AlKF₄ (No. 127) was studied in r2SCAN+rVV10, where its ρ_calc equals 3.09 g/cc, its E_compound − E_competing phases equals -2 meV/atom and its cohesive energy (E_coh) equals 5.05 eV per atom.
Within DFT-r2SCAN, SiP₂O₇ (No. 176) is found to have a ρ_calc of 2.89 g/cc, an E_compound − E_competing phases of 6 meV/atom and a cohesive energy (E_coh) of 5.63 eV per atom. In experiments on SiP2O7 (AIII, monoclinic, P21/c), the density is 3.046 g/cm³ (single crystal, X-ray density, X-ray diffraction).
Within rev-vdW-DF2, InSe₃ (No. 1) is found to have a ρ_calc of 5.07 g/cc and an E_compound − E_competing phases of 57 meV/atom.
B2 RhMn was studied in DFT-r2SCAN, where its ρ_calc equals 9.38 g/cc, its E_compound − E_competing phases equals -91 meV/atom, its cohesive energy (E_coh) equals 4.75 eV per atom and its total DOS at the Fermi energy equals 0.81 per eV per atom.
Within DFT-r2SCAN, W₂GeAs₃ (No. 115) is found to have a ρ_calc of 10.90 g/cc, an E_compound − E_competing phases of 418 meV/atom, a cohesive energy (E_coh) of 4.40 eV per atom and a total DOS at the Fermi energy of 0.53 per eV per atom.
NiCuSbS₃ (No. 19) was studied in r2SCAN+rVV10, where its ρ_calc equals 5.13 g/cc, its E_compound − E_competing phases equals -5 meV/atom and its cohesive energy (E_coh) equals 3.91 eV per atom. In the lab, it shows a density of 4.97 g/cm³ (lapieite).
Ti6GaSb (Pm-3) was studied in DFT-r2SCAN, where its ρ_calc equals 5.83 g/cc, its E_compound − E_competing phases equals 18 meV/atom, its cohesive energy (E_coh) equals 4.56 eV per atom and its total DOS at the Fermi energy equals 0.97 per eV per atom.
MnCoAs (Pnma) was studied in DFT-r2SCAN, where its ρ_calc equals 7.87 g/cc, its E_compound − E_competing phases equals 37 meV/atom, its cohesive energy (E_coh) equals 3.90 eV per atom and its total DOS at the Fermi energy equals 0.26 per eV per atom.
Within DFT-r2SCAN, InHg₂AgS₄ (No. 121) is found to have a ρ_calc of 6.17 g/cc, an E_compound − E_competing phases of 17 meV/atom and a cohesive energy (E_coh) of 2.64 eV per atom.
CdSnGeAsP (P1) was studied in r2SCAN+rVV10, where its ρ_calc equals 5.72 g/cc, its E_compound − E_competing phases equals 83 meV/atom and its cohesive energy (E_coh) equals 3.14 eV per atom.
bcc V was studied in DFT-r2SCAN, where its ρ_calc equals 6.38 g/cc, its E_compound − E_competing phases equals 0 meV/atom, its cohesive energy (E_coh) equals 4.67 eV per atom and its total DOS at the Fermi energy equals 1.67 per eV per atom. Experimentally, it has a density of 6.09 g/cm³ (bcc, 293 K) and a cohesive energy of 5.34 eV per atom (with the zero-point energy taken out).
AgAsO₄ (No. 15) was studied in r2SCAN+rVV10, where its ρ_calc equals 4.78 g/cc, its E_compound − E_competing phases equals 99 meV/atom and its cohesive energy (E_coh) equals 3.69 eV per atom.
Al₂CoFe (No. 123) was studied in DFT-PBEsol, where its ρ_calc equals 6.17 g/cc, its E_compound − E_competing phases equals 0 meV/atom and its total DOS at the Fermi energy equals 0.75 per eV per atom.
Within DFT-r2SCAN, In2TeS4 (I4/m) is found to have a ρ_calc of 4.31 g/cc, an E_compound − E_competing phases of 47 meV/atom and a cohesive energy (E_coh) of 3.20 eV per atom.
Within DFT-r2SCAN, Rh₃YSi₂ (No. 74) is found to have a ρ_calc of 7.99 g/cc, an E_compound − E_competing phases of -37 meV/atom, a cohesive energy (E_coh) of 6.09 eV per atom and a total DOS at the Fermi energy of 0.16 per eV per atom.
Ni₇W₆ (No. 166) was studied in DFT-r2SCAN, where its ρ_calc equals 15.24 g/cc, its E_compound − E_competing phases equals 59 meV/atom, its cohesive energy (E_coh) equals 6.17 eV per atom and its total DOS at the Fermi energy equals 0.93 per eV per atom.
LaCaN₄ (No. 123) was studied in DFT-r2SCAN, where its ρ_calc equals 4.70 g/cc, its E_compound − E_competing phases equals 59 meV/atom, its cohesive energy (E_coh) equals 4.98 eV per atom and its total DOS at the Fermi energy equals 0.44 per eV per atom.
Nb₃SbTe₃ (No. 176) was studied in r2SCAN+rVV10, where its ρ_calc equals 7.22 g/cc, its E_compound − E_competing phases equals 7 meV/atom, its cohesive energy (E_coh) equals 4.84 eV per atom and its total DOS at the Fermi energy equals 0.32 per eV per atom.
In₃Te₂Se₂ (No. 166) was studied in rev-vdW-DF2, where its ρ_calc equals 6.34 g/cc, its E_compound − E_competing phases equals 24 meV/atom and its total DOS at the Fermi energy equals 0.19 per eV per atom.
Ca8PbBi5 (I-4) was studied in r2SCAN+rVV10, where its ρ_calc equals 5.86 g/cc, its E_compound − E_competing phases equals 35 meV/atom and its cohesive energy (E_coh) equals 3.36 eV per atom.
Within DFT-r2SCAN, RuCo₅ (No. 38) is found to have a ρ_calc of 9.72 g/cc, an E_compound − E_competing phases of 128 meV/atom, a cohesive energy (E_coh) of 4.84 eV per atom and a total DOS at the Fermi energy of 0.80 per eV per atom.
Within DFT-HSE06, AgErO₂ (No. 166) is found to have a ρ_calc of 7.93 g/cc and an E_compound − E_competing phases of -16 meV/atom.
Within DFT-r2SCAN, Zr₂MgO₅ (No. 63) is found to have a ρ_calc of 4.42 g/cc, an E_compound − E_competing phases of 54 meV/atom and a cohesive energy (E_coh) of 6.91 eV per atom.
Within DFT-r2SCAN, Ga₄Ca₃O₉ (No. 35) is found to have a ρ_calc of 4.24 g/cc, an E_compound − E_competing phases of -5 meV/atom and a cohesive energy (E_coh) of 5.27 eV per atom.
Within r2SCAN+rVV10, HgAg₂SiSe₃S (No. 8) is found to have a ρ_calc of 6.11 g/cc, an E_compound − E_competing phases of 42 meV/atom and a cohesive energy (E_coh) of 3.20 eV per atom.
K5CoO2Se (P4/mmm) was studied in r2SCAN+rVV10, where its ρ_calc equals 2.53 g/cc, its E_compound − E_competing phases equals -16 meV/atom and its cohesive energy (E_coh) equals 3.27 eV per atom.
Within DFT-r2SCAN, Sn₂MgO₅ (No. 63) is found to have a ρ_calc of 5.46 g/cc, an E_compound − E_competing phases of 57 meV/atom and a cohesive energy (E_coh) of 4.90 eV per atom.
Al₃CaLiN₄ (No. 88) was studied in DFT-r2SCAN, where its ρ_calc equals 3.07 g/cc, its E_compound − E_competing phases equals 11 meV/atom and its cohesive energy (E_coh) equals 5.13 eV per atom.
SnIn₂Se₄ (No. 62) was studied in r2SCAN+rVV10, where its ρ_calc equals 6.26 g/cc, its E_compound − E_competing phases equals 17 meV/atom and its cohesive energy (E_coh) equals 3.40 eV per atom.
alpha-MnNaO₂ was studied in r2SCAN+U, where its ρ_calc equals 4.23 g/cc and its E_compound − E_competing phases equals -62 meV/atom. As measured, MnNaO2 (β, Pmmn) has a density of 4.2 g/cm³.
RhPrGe₃ (No. 107) was studied in DFT-r2SCAN, where its ρ_calc equals 7.82 g/cc, its E_compound − E_competing phases equals -19 meV/atom and its total DOS at the Fermi energy equals 0.29 per eV per atom.
Within DFT-r2SCAN, Al₅CuS₈ (No. 216) is found to have a ρ_calc of 3.06 g/cc, an E_compound − E_competing phases of -11 meV/atom and a cohesive energy (E_coh) of 4.43 eV per atom. As measured, Cu0.5Al2.5S4 (alloy, spinel, Fd-3m) has a density of 3.06 g/cm³ (X-ray density).